{"compound": "Sc2Se2Te", "system": "sheet, +2.4% biaxial strain in its plane", "method": "DFT-r2SCAN", "lowest optical phonon at the zone centre (negative if imaginary) [cm⁻¹]": 57.35}
{"compound": "2H-AgInO2", "space_group": "P63/mmc", "system": "-1% biaxial strain in the (0001) plane", "measured": "unstrained AgInO2 (3-layer polytype, R-3m): highest zone-centre phonon = 614 cm⁻¹ (powder, Raman)", "method": "DFT (LDA)", "remark": "without LO-TO splitting", "highest zone-center phonon [cm⁻¹]": 674}